Simulation summary

8H-SiC in #186 | r2SCAN | electron band mass 0.38 mₑ [lab value: SiC (phase not stated): electron mass 0.6 m_e (mean value)]
ZrSiTe in P4/nmm | PBE+D3(BJ) | theoretical band gap 0.00 eV
Si₃Ge₂Sn in #156, +2% [11̄00] uniaxial strain | PBE | strain averaged over the two transverse directions -0.421 %
Sc₆BSnSi in #174 | r2SCAN | theoretical band gap 0.00 eV
ScGa₂BN₄ in #156 | HSE06 | theoretical band gap 3.15 eV
IrInBi in F-43m | TPSS | electronic density of states near the Fermi level (within about 0.2 eV) 0.451 states/eV per atom | Fermi velocity averaged over the Fermi surface 6.884 10⁵ m/s
beta-Si₃N₄, relaxed from P63 | rSCAN (remark: doubtful: it includes the strain energy of another functional's geometry) | E_form -1.34 eV/atom [lab value: formation enthalpy -828 kJ/mol (powder, 298.15 K, fluorine combustion calorimetry)]
lutetium ruthenium silicide Lu₂Ru₃Si₅ in #72 | PBE | volume 16.0 A^3/atom [lab value: Lu2Ru3Si5 (P4/mnc): volume 15.69 Å³/atom (diffraction)]
ordered Cd₀.₂₅Mg₀.₅Zn₀.₂₅S₀.₇₅Se₀.₂₅ in #8 | SevenNet-0+D3(BJ) (machine-learned potential) | volume 23.1 A^3/atom
fluorite-type PtAl2 in Fm-3m, +2% biaxial strain in the (001) plane, other dimensions held | PBEsol (remark: without LO-TO splitting) | highest-frequency Γ mode without LO–TO splitting 294 cm^-1
WNb₃Se₄Te₄ in #156 | LDA (remark: doubtful) | electronic density of states near the Fermi level (within about 0.4 eV) 0.646 states/eV per atom
InGa2Al3N6 in P3m1, -2% uniaxial strain along [0001] | PET-MAD-S 1.6+D3(BJ) (machine-learned potential) | volume 11.3 A^3/atom
ordered Sn₀.₂Ge₀.₆Si₀.₂ in #160 | PET-MAD-S 1.6 (machine-learned potential) | incompressibility 61 GPa
Ga₃Al₃NAs₅ in #25 | GFN1-xTB (tight binding) (remark: without LO-TO splitting) | highest-frequency Γ mode without LO–TO splitting 381 cm^-1
strontium calcium manganese oxide SrCaMn₂O₅ in #47 | PBEsol | volume 11.8 A^3/atom
PbCaFeTaO₆ in #216, P = 12 GPa | LAK | electronic density of states near the Fermi level (within about 0.2 eV) 0.513 states/eV per atom | spin polarization near EF -36.62 % | max. atomic spin moment ms 2.266 μB
ordered TaW₀.₅Mo₁.₅C₃ in #8, +4.5% [001] uniaxial strain | PBE | length of lattice vector a 9.829 angstrom | b-axis length 4.359 angstrom | cell length c 6.499 angstrom | density 11.43 g/cm³ | mean distance to the closest neighbouring atom 2.136 angstrom | shortest Mo–neighbor distance in the first coordination shell 2.028 angstrom
cubic CdSe in #216 | PET-OMat-S (machine-learned potential) (remark: without LO-TO splitting) | highest-frequency Γ mode without LO–TO splitting 155 cm^-1 [lab value: zone-centre TO phonon 169 cm⁻¹ (zincblende, 300 K)]
Ba-Nd-In compound Ba₂NdIn in #225 | r2SCAN | electronic density of states near the Fermi level (within about 0.2 eV) 2.007 states/eV per atom | Fermi velocity averaged over the Fermi surface 1.181 10⁵ m/s | spin polarization near EF 77.47 % | max. atomic spin moment ms 3.383 μB
MnFePd in P3m1 | SevenNet-0 (machine-learned potential) (remark: not the ground state) | E_form 0.01 eV/atom
SnF₂Br₂ in #65, +2.4% (010) biaxial strain | r²SCAN+D3(BJ) (remark: without LO-TO splitting) | highest-frequency Γ mode without LO–TO splitting 339 cm^-1
gallium aluminum nitride GaAl₂N₃ in #71, +0.8% [100] uniaxial strain | CHGNet 0.3.0+D3(BJ) (machine-learned potential) | volume 8.7 A^3/atom
lithium aluminum iodide LiAlI₄, two-dimensional crystal | r²SCAN+rVV10 | conduction band minimum below the vacuum level 4.24 eV
TiSi₂O₆ in #5 | LDA | theoretical Eg (direct) 4.481 eV